Q: What does DFT-PBEsol give for the VSi$_{2}$O$_{6}$ (001) surface (C2/c) (10.0 Å film)?
A: The DOS within ~0.2 eV of E$_{F}$ is 0.285 states/eV per atom, the electron spin polarization in an energy window around E$_{F}$ is 99.53 % and the maximum local spin moment is 1.192 Bohr magnetons.

Task: estimate the r2SCAN-L result for a two-dimensional structure of PdSeS (P3m1) (1 layer).
Answer: computed direct band gap 1.296 eV
In experiments on bulk PdSeS (alloy, Pbca), the band gap is 0.65 eV.

Q: What does SevenNet-0 (machine-learned potential) give for the AgCd$_{2}$GaSe$_{4}$ (010) surface (Cm) (4.2 Å film)?
A: The surface formation energy is 0.2 J/m^2.

Q: What does TM give for the ordered Ba$_{0.75}$Ca$_{0.25}$ (110) surface (P4/mmm) (6.8 Å film)?
A: The E$_{vac}$ − E$_{F}$ is 2.5 eV.

Q: What does MACE-MPA-0 (machine-learned potential) give for Ba$_{2}$Cu$_{3}$O$_{5}$ (Immm)?
A: The bulk modulus B is 71 GPa.

Q: What does r2SCAN+D3(BJ) give for a two-dimensional structure of 2H-tungsten disulfide (P6$_{3}$/mmc) (2 layers)?
A: The EA is 3.9 eV.
In the lab, WS2 (R3m) shows an electron affinity of 3.62 eV (film, 1 layer, inverse photoemission with UPS).

Q: What does DFT-PBEsol give for the Sb$_{Pb}$ defect in Cs$_{2}$PbCrCl$_{6}$ (I4/m) (1 in 4)?
A: The lattice parameter a is 7.427 Å, the unit-cell parameter c is 10.50 Å, the ⟨d$_{NN}$⟩ (dopant site, 6-fold coordination) is 2.715 Å and the change in average atomic volume is -0.623 %.

Task: estimate the AK13 result for the Ca$_{Ba}$ defect in BaOsF$_{6}$ (R$\bar{3}$m) (1 in 4).
Answer: net spin magnetisation per cell 8 Bohr magnetons and maximum local spin moment 1.757 Bohr magnetons